Ta2Ti4Ge5 (Ibam, No. 72) / r²SCAN / formation energy -0.58 eV per atom
Ti2Ge (I4/mcm), (211) surface / r²SCAN / specific surface energy 2.01 J m⁻²
simmonsite AlLiNa2F6 / HSE06 / calculated E_g^dir 9.93 eV
In2Ba3O5Cl2 (I4/mmm, No. 139) / AFQMC on the volume (with the RPA's size correction) / AFQMC atomic volume 18.64 Å^3/atom / relative AFQMC correction to the equilibrium volume -1.6 %; vs experiment: volume 18.64 Å³/atom (diffraction)
(110) SnAg2TeS2 surface (Cmc21, No. 36) / r²SCAN+rVV10 (remark: perhaps lowered by a distortion) / specific surface energy 0.38 J m⁻²
(0001) Be2BO3F surface (R-3c, No. 167) / r²SCAN / IP 9.01 eV
Ba2Sn2Bi (Immm) / r²SCAN / calculated bandgap 0.00 eV
Al4FeMn3 (I4/mmm, No. 139) / r²SCAN / incompressibility 104 GPa
ordered Hg0.75Zn0.25S (P-43m, No. 215), gap: HSE06, wavelength: 589, thickness: 500 / r²SCAN+rVV10 with independent particles and HSE06's gap / difference in optical absorption threshold between polarizations 0.00 eV / linear absorption coefficient at a wavelength of 589 nm 8.69 per μm / theoretical maximum solar cell efficiency for a film 500 nm thick 31.2 % / IPA optical dielectric constant 7.56
Ti10Al3Sb3 (Fmm2), (100) surface / r²SCAN / specific surface energy 1.79 J m⁻²
C15 CaNi2 (Fd-3m) / r²SCAN, quasi-harmonic to first order / mean linear thermal expansion coefficient at 300 K from r2SCAN 14.8 ppm/K / average linear thermal expansion coefficient from 300 to 1000 K calculated with r2SCAN 15.4 ppm/K / r2SCAN Grüneisen parameter γ at 300 K 1.63 / constant-volume thermal pressure coefficient at 300 K from the r2SCAN functional 4.30 MPa/K
perovskite WNaO3 / r²SCAN / formation energy -2.29 eV per atom